TiPtSi (F-43m), neutral Ti-on-Pt antisite, 24-atom cell by WC (remark: doubtful) => net magnetic moment of the simulation cell (spin only) 4 μ_B
(110)-oriented sphalerite zinc selenide surface, thickness t = 10.1 Å by PBE => CBM depth below vacuum 3.97 eV [experiment: electron affinity = 4.12 eV ((110) face, photoemission ionisation energy minus band gap)]
tetragonal Hf2Nb2C2PN (#139), neutral phosphorus vacancy, 32-atom cell, μ_i = μ_i(pure element) by PBE (remark: doubtful: it includes the strain energy of another functional's geometry) => defect formation enthalpy ΔH_f -0.64 eV
trigonal Ge3Sn (#156), aluminum on the germanium site (next to 1 Ge and 3 Sn), on 1 of 27 sublattice sites by SCAN (remark: doubtful: it includes the strain energy of another functional's geometry) => energy of substitution 0.29 eV
monoclinic W3MoS6Se2 (#8) by optB88-vdW => hole effective mass (harmonic mean over directions) 0.667 m_0
(100)-oriented orthorhombic vanadium tungsten silicide VWSi4 surface (#65), thickness t = 11.2 Å by LDA => vacuum work function 4.42 eV
(001)-oriented monoclinic Co-Ni compound Co3Ni2 surface (#12), thickness t = 11.6 Å by r²SCAN (remark: doubtful: it includes the strain energy of another functional's geometry) => surface energy 2.77 J m-2
Ag3AsS3 (R3c), Si substituting for As, 16.7% Si by r²SCAN => ⟨d⟩ from the doped site to its 3 NNs 2.131 Å, ΔV_atom/V_atom 0.536 %